Computed values

IrCoLa2O6 [P21/c, No. 14] by r2SCAN => volume 12.4 Å³/atom
SrSI [C2/m, No. 12] by r2SCAN+rVV10 => volume 35.6 Å³/atom
AlScN (Al fraction 0.75) [P63mc, No. 186], disordered solid solution by r2SCAN => volume 11.3 Å³/atom
ordered Hg0.5Cd0.5S [Pmn21, No. 31] by r2SCAN+rVV10 => volume 25.3 Å³/atom
NpAsS [P21/m, No. 11] by r2SCAN => volume 21.9 Å³/atom
In2Zn3Cl8 [C2/m, No. 12] by r2SCAN+rVV10 => volume 27.7 Å³/atom
Sn0.619S0.381O2 [P42/mnm, No. 136], disordered solid solution by r2SCAN (remark: The cell didn't keep the structure that is given, since its atoms moved up to 1.0 Å from their sites, so its values are those of a distorted form; Its mixing energy is beyond any such alloy's, so the calculation probably failed) => volume 12.8 Å³/atom
Y0.5Sc0.5VO4 [I41/a, No. 88], disordered solid solution by r2SCAN => volume 11.1 Å³/atom
Sc4GeS3 [I4/mmm, No. 139] by r2SCAN => volume 18.5 Å³/atom
In2SiSeS2 [P-1, No. 2] by r2SCAN+rVV10 => volume 25.8 Å³/atom
Cd0.643Mg0.357SiAs2 [I-42d, No. 122], disordered solid solution by r2SCAN => volume 23.7 Å³/atom
Zn0.375Mg0.625V2O4 [I41/a, No. 88], disordered solid solution by r2SCAN+U => volume 10.7 Å³/atom
SrS2H2 [P-3m1, No. 164] by r2SCAN+rVV10 => volume 21.6 Å³/atom
CrP4 [C2/c, No. 15] by r2SCAN => volume 15.5 Å³/atom
Lu0.75Gd0.25TaO4 [P2/c], random alloy by r2SCAN => volume 12.1 Å³/atom
Cr0.75Mn0.25Si [P213, No. 198], disordered solid solution by r2SCAN => volume 12.1 Å³/atom
rhombohedral GeTe by r2SCAN+rVV10 => volume 27.2 Å³/atom; vs experimental value: GeTe (Fm-3m): volume 27.27 Å³/atom (diffraction)
V2Ba2O7 [P-1, No. 2] by r2SCAN => volume 16.4 Å³/atom
Hf0.925Si0.075O2 [P21/c, No. 14], disordered solid solution by r2SCAN => volume 11.4 Å³/atom
Cu3As0.75Fe0.25S4 [I-42m, No. 121], disordered solid solution by r2SCAN => volume 18.0 Å³/atom
InGeTe [R-3m, No. 166] by r2SCAN+rVV10 => volume 31.1 Å³/atom
Cu2Cd0.5Fe0.5GeSe4 [I-42m], random alloy by r2SCAN => volume 22.3 Å³/atom
cubic perovskite CrSrO3 by r2SCAN => volume 11.1 Å³/atom
FeNiP [P-62m] by r2SCAN => volume 11.2 Å³/atom